Simulation summary

According to HSE12s, a (100)-oriented surface of ordered Sr<sub>0.5</sub>Ca<sub>0.5</sub>NbO<sub>3</sub> (space group I-42m, #121) (film thickness 11.2 Å) has a mean density of states in a window of roughly ±0.2 eV centred on E<sub>F</sub> of 0.321 states/eV per atom.

At the DFT (PBEsol) level, Hf1 Sc4 Y1 (space group Amm2, #38) shows a mean density of states in a window of roughly ±0.2 eV centred on E<sub>F</sub> of 1.623 states/eV per atom, a polycrystalline shear modulus in the Voigt-Reuss-Hill approximation of 35.21 GPa, a Young's modulus E in the Hill approximation of 88.36 GPa, a Hill-averaged Poisson ratio of 0.255, a longitudinal wave speed c<sub>L</sub> in a polycrystal of 4.578 km/s and an isotropic aggregate V<sub>S</sub> of 2.626 km/s.

At the DFT (PBEsol) level, the (100) surface of La2ScGe2 (space group P4/mbm) (14.9 Å film) shows a mean density of states in a window of roughly ±0.2 eV centred on E<sub>F</sub> of 0.929 states/eV per atom.

At the r2SCAN meta-GGA level, the (10-11) surface of In2Se (space group P-3m1) (8.9 Å film) shows a mean density of states in a window of roughly ±0.2 eV centred on E<sub>F</sub> of 0.350 states/eV per atom.

At the rMS-RPBEl level, Si1 Te1 V1 (space group P4/nmm, #129) shows a mean density of states in a window of roughly ±0.2 eV centred on E<sub>F</sub> of 0.630 states/eV per atom.

At the r2SCAN meta-GGA level, As1 Cu1 Hf1 Si1 (space group P4/nmm, #129) shows a mean density of states in a window of roughly ±0.2 eV centred on E<sub>F</sub> of 0.159 states/eV per atom.

According to r2SCAN meta-GGA, a (010)-oriented surface of Ca1 Ni2 P4 (space group Fddd, #70) (film thickness 9.2 Å) has a mean density of states in a window of roughly ±0.2 eV centred on E<sub>F</sub> of 0.436 states/eV per atom.

At the r2SCAN meta-GGA level, a (100)-oriented surface of Cu1 Ni2 Zr1 (space group I4/mmm, #139) (film thickness 7.6 Å) shows a mean density of states in a window of roughly ±0.2 eV centred on E<sub>F</sub> of 0.836 states/eV per atom.

According to DFT (PBEsol), a (001)-oriented surface of Nb5 Ta6 (space group C2/m, #12) (film thickness 12.4 Å) has a mean density of states in a window of roughly ±0.2 eV centred on E<sub>F</sub> of 1.315 states/eV per atom.

According to DFT (PBEsol), a (100)-oriented surface of Au1 Ba1 Sc1 (space group P4/nmm, #129) (film thickness 12.0 Å) has a mean density of states in a window of roughly ±0.2 eV centred on E<sub>F</sub> of 1.511 states/eV per atom.

According to HSE06 hybrid DFT, the (10-11) surface of Mg2LaAs2 (space group P-3m1) (10.0 Å film) has a mean density of states in a window of roughly ±0.2 eV centred on E<sub>F</sub> of 0.364 states/eV per atom.

According to r²SCAN+SOC, a (101)-oriented surface of Bi2 In1 Ti5 (space group I4/mcm, #140) (film thickness 12.0 Å) has a mean density of states in a window of roughly ±0.2 eV centred on E<sub>F</sub> of 1.105 states/eV per atom.

At the r2SCAN meta-GGA level, a (010)-oriented surface of Al3 Ta1 Ti2 (space group Cmmm, #65) (film thickness 17.8 Å) shows a mean density of states in a window of roughly ±0.2 eV centred on E<sub>F</sub> of 0.647 states/eV per atom.

Measurements on Pr1 Rh2 Si2 (I4/mmm) find an ordered moment of 2.99 μB (polycrystal, for Pr, neutron diffraction). According to HSE12s, Pr1 Rh2 Si2 (space group I4/mmm, #139) has a mean density of states in a window of roughly ±0.2 eV centred on E<sub>F</sub> of 0.310 states/eV per atom, a spin polarisation near the Fermi level of -0.45 % and a maximum atom-resolved spin moment of 2.023 μB.

According to r²SCAN+SOC, the (110) surface of ScZrIrAg (space group F-43m) (7.0 Å film) has a mean density of states in a window of roughly ±0.2 eV centred on E<sub>F</sub> of 0.721 states/eV per atom.

According to DFT (PBEsol), a (110)-oriented surface of Co5 Rh4 (space group I4/mmm, #139) (film thickness 10.8 Å) has a mean density of states in a window of roughly ±0.2 eV centred on E<sub>F</sub> of 1.506 states/eV per atom, a spin polarisation near the Fermi level of -30.13 % and a maximum atom-resolved spin moment of 1.920 μB.